Simulation summary

CdSiP2 (I-42d), P = 1 GPa by r²SCAN => lowest zone-center optical phonon frequency (negative if imaginary) 68.85 cm^-1, Tr(κ_L)/3 at 300 K 13.47 W m⁻¹ K⁻¹, lattice thermal conductivity perpendicular to the c axis at 300 K 13.87 W m⁻¹ K⁻¹, κ_L along the c axis at 300 K 12.66 W m⁻¹ K⁻¹, average lattice thermal conductivity of the isotopically pure crystal at 300 K 13.90 W m⁻¹ K⁻¹; vs experiment: CdSiP2 (I-42d) at ambient pressure: thermal conductivity = 13.6 W/(m K) (295 K); CdSiP2 (chalcopyrite, I-42d) at ambient pressure: thermal conductivity = 13.6 W/(m K) (single crystal)
NiLa3O (Pm-3m) by PBEsol => E_form -1.05 eV per atom